| compound | symmetry | case | functional | remark | result | experiment |
|---|---|---|---|---|---|---|
| AgInS$_{2}$ | Aem2 | - | DFT-PBEsol | - | ρ$_{calc}$ 4.965 g/cc; average nearest-neighbor distance ⟨d$_{NN}$⟩ 2.452 Å; unit cell dimension a 8.181 Å; lattice parameter b 8.189 Å; unit-cell parameter c 11.45 Å | AgInS2 (chalcopyrite, I-42d): density = 5 g/cm³ (X-ray) |
| In6GaAlN8 | P3m1 | under uniaxial strain of -4.5% in the [0001] direction | DFT-PBEsol | - | E$_{strain}$ 18.49 meV atom⁻¹; σ (uniaxial, tension positive) -8.625 GPa | - |
| AlInN$_{2}$ | P3m1 | uniaxial strain ε = -1.5% along [0001] | DFT-PBEsol | - | calculated minimum direct band gap 0.747 eV | Al0.5In0.5N (alloy, wurtzite, P63mc): optical gap = 2.56 eV (film, sputtered on sapphire, degenerate n-type 10^20-10^21 cm-3, Burstein-Moss shifted) |
| SiWO4 | Cmmm | - | DFT-PBEsol | - | volume per atom 9.4 Å³/atom | - |
| CdH$_{4}$Pb | P4/mmm | - | PET-MAD-S 1.6 (machine-learned potential) | without LO-TO splitting | highest optical phonon frequency at Γ 1043 cm^-1 | - |
| Mg$_{3}$S$_{2}$Se | I$\bar{4}$m2 | - | DFT-PBEsol | - | volume per atom 23.7 Å³/atom | - |
| CuPt-ordered As$_{2}$GaIn | - | (0001)-plane biaxial strain: -1.5% | hybrid DFT (HSE06) | - | calculated energy gap 0.56 eV | Ga0.5In0.5As (alloy): band gap = 0.8 eV (polycrystal, 100 K, direct, n = 5e16 to 2.5e18 cm-3, photoconductivity) |
| TiSiC2 | P63mc | - | DFT-PBEsol | - | volume per atom 11.6 Å³/atom | - |
| Mn4S2TeSe | P-6m2 | - | DFT-PBEsol | not the ground state; doubtful | enthalpy of formation -0.28 eV atom⁻¹ | - |
| CsLaVO4 | P4/nmm | - | DFT (r2SCAN) | - | total magnetic moment per atom 0.00 μB per atom | - |
| Hf$_{3}$O$_{10}$Ti$_{2}$ | I4/mmm | in the Hf$_{3}$Zr$_{2}$O$_{10}$ lattice | rSCAN | doubtful | orientationally averaged effective hole mass (harmonic average) 0.661 m_e | - |
| rock-salt NZr | - | - | DFT (LDA) | - | density of electronic states g(E) within roughly 0.2 eV on either side of the Fermi level 0.318 states/eV per atom; average v$_{F}$ 10.56 10⁵ m/s; Voigt–Reuss–Hill shear modulus 163.5 GPa; Hill-averaged Young's modulus 411.6 GPa; stiffness matrix element C11 616.1 GPa; stiffness matrix element C12 117.9 GPa | shear modulus = 153 GPa (rock salt, average shear modulus), Young's modulus = 510 GPa (fcc), C11 = 471 GPa (rock salt), C12 = 88 GPa (295 K, neutron scattering) |
| cubic Ag$_{2}$O | - | - | MACE-MPA-0+D3(BJ) (machine-learned potential) | - | volume per atom 18.1 Å³/atom | volume = 17.98 Å³/atom (diffraction) |
| BaO$_{6}$SrZr$_{2}$ | Amm2 | uniaxial strain ε = -1.5% along [010] | DFT (LDA) | - | calculated minimum direct band gap 3.301 eV | - |
| O$_{12}$Sr$_{4}$Ti$_{3}$Zr | Pmmm | at 4 GPa | DFT-PBE | - | orientationally averaged effective hole mass (harmonic average) 1.247 m_e | - |
| Mo$_{4}$SeTe$_{7}$ | Pm | - | rVV10 | - | ⟨d$_{NN}$⟩ (Mo site, 6-fold coordination) 2.741 Å | - |